First-principles data

According to HSE, Hf4Au4InGa3 (space group P-43m, #215) has a volume of 20.7 Å³/atom.

According to r²SCAN, PdIn2 (space group R-3m) (on the lattice of AgIn2) (remark: without LO-TO splitting) has a highest zone-center phonon of 121 cm-1.

According to HSE06+D3, Mg2CdI6 (space group C2/m, #12) (remark: without LO-TO splitting) has a highest zone-center phonon of 244 cm-1.

According to HISS+SOC, BaPdAgIn (space group R3m, #160) has a volume of 27.7 Å³/atom.

At the HSE03+SOC level, NaCaMgInBr6 (space group R3, #146) (remark: without LO-TO splitting) shows a highest zone-center phonon of 214 cm-1.

Measurements on unstrained Hf3N4 (cubic (c-Hf3N4), I-43d) find a density of 13.06 g/cm³. At the HSE level, c-Hf3N4 (-3% axial strain in the [110] direction) shows a density of 13.26 g/cm³, a mean distance to the nearest neighbour of 2.174 Å, a shortest distance from Hf to its first shell of neighbours of 2.174 Å, a longest distance from Hf to its first shell of neighbours of 2.498 Å and a mean transverse strain of 0.883 %.

At the BEEF-vdW level, Ge5SSe4 (space group I4/mmm, #139) shows a formation energy of -0.21 eV/atom.

According to GW (G0W0 from r2SCAN), Cl (space group P21/c) (at 4.5 GPa) has a calculated band gap of 4.22 eV.

According to optB88-vdW, Hf3Te2Se (space group R32, #155) has a formation energy of -0.83 eV/atom.

At the HSE12s level, TaPt2 (space group Cmcm, #63) shows a density of states within about 0.2 eV of the Fermi level of 0.280 states/eV per atom.

According to r²SCAN, Fe6AlGaGe4 (space group Immm) has a formation energy of -0.06 eV/atom.

According to vdW-DF, epsilon-Ti2N (space group P4_2/mnm, #136) has a density of states within about 0.4 eV of the Fermi level of 0.558 states/eV per atom.

According to HSE, Au6BSn2 (space group Fm-3m, #225) (remark: without LO-TO splitting) has a highest zone-center phonon of 412 cm-1.

According to GGA-PBEsol, Rb2AcYS4 (space group P2/m) (remark: doubtful) has an electron effective mass of 0.56 m_e.

According to LAK, RbCsI2S6 (space group Pm, #6) has a calculated smallest direct gap of 1.601 eV.

According to r²SCAN, MnFe2Hf3Sb6 (space group P-31m, #162) has a formation energy of -0.15 eV/atom.

At the r²SCAN level, MgZnO2 (space group P4/mmm, #123) (m/n superlattice, m = 1, n = 1) shows a mean lattice thermal conductivity at 300 K of 20.38 W/(m K), a lattice thermal conductivity across the c axis at 300 K of 20.79 W/(m K) and a mean lattice thermal conductivity at 300 K with a single isotope of each element of 20.95 W/(m K).

At the vdW-DF3-opt1 level, CdZn5S3Te3 (space group P3m1, #156) shows a formation energy of -0.52 eV/atom.

According to HSE, MnGaGe (space group P4/nmm, #129) (ε_biax = -3.6% in the (100) plane) has a calculated band gap of 0.00 eV.

In experiments on Sr2CuO3 (Immm), the Debye temperature is 424 K (calorimetric, relaxation calorimetry). At the PET-OMAD-S (machine-learned potential) level, Sr2CuO3 (space group Immm, #71) shows a shear modulus (Hill average) of 57.19 GPa, a Young's modulus (Hill average) of 144.8 GPa, a Poisson's ratio (Hill average) of 0.266, a longitudinal speed of sound in a polycrystal of 5.665 km/s, a transverse speed of sound in a polycrystal of 3.197 km/s and an elastic Debye temperature of 437.4 K.

At the GGA-PBEsol level, CsZn4BiAs2 (space group P4/mmm, #123) shows a density of states within about 0.2 eV of the Fermi level of 0.167 states/eV per atom.

According to GGA-PBEsol, InGaAl2Sb4 (space group P-4m2, #115) (remark: doubtful) has an electron effective mass of 0.04 m_e.

According to DFT-LDA, AuInSn (space group R-3m, #166) has a density of states within about 0.2 eV of the Fermi level of 0.381 states/eV per atom.

According to AM05, MgZrGa6 (space group P4/mmm, #123) (remark: doubtful: it includes the strain energy of another functional's geometry) has a formation energy of -0.30 eV/atom.

According to r²SCAN, ZrTiTa2Si2 (space group I4mm, #107) has a density of states within about 0.4 eV of the Fermi level of 0.513 states/eV per atom and a highest zone-centre vibration of the computed cell of 392.9 cm⁻¹.

According to DSH, CsCdTlCl6 (space group P312) has a calculated band gap of 5.82 eV.

According to r²SCAN, RbYTe2 (space group P-3m1, #164) has a hole mass (harmonic mean over directions) of 0.374 m_e.

At the SOGGA level, LuSeF (space group P-6m2, #187) shows a mean electronic relative permittivity of 6.934, a long-wavelength refractive index (mean over directions) of 2.633 and a birefringence (extraordinary less ordinary index) of 0.037.

At the PET-OMAD-S (machine-learned potential) level, TaWGe2Si2 (space group Cmmm, #65) shows a formation energy of -0.28 eV/atom.

At the r²SCAN level, Cu2Ni4Sn3Sb3 (space group R32, #155) shows a formation energy of -0.17 eV/atom.

According to rSCAN, NbRhPb (space group F-43m, #216) has an electron effective mass of 0.23 m_e.

According to GGA-PBEsol, Ca2NI (space group P6_3/mmc, #194) (under 1 GPa pressure) has a lowest optical phonon at the zone centre (negative if imaginary) of 54.32 cm⁻¹, a mean electronic relative permittivity of 5.891, a long-wavelength refractive index (mean over directions) of 2.427 and a birefringence (extraordinary less ordinary index) of 0.015.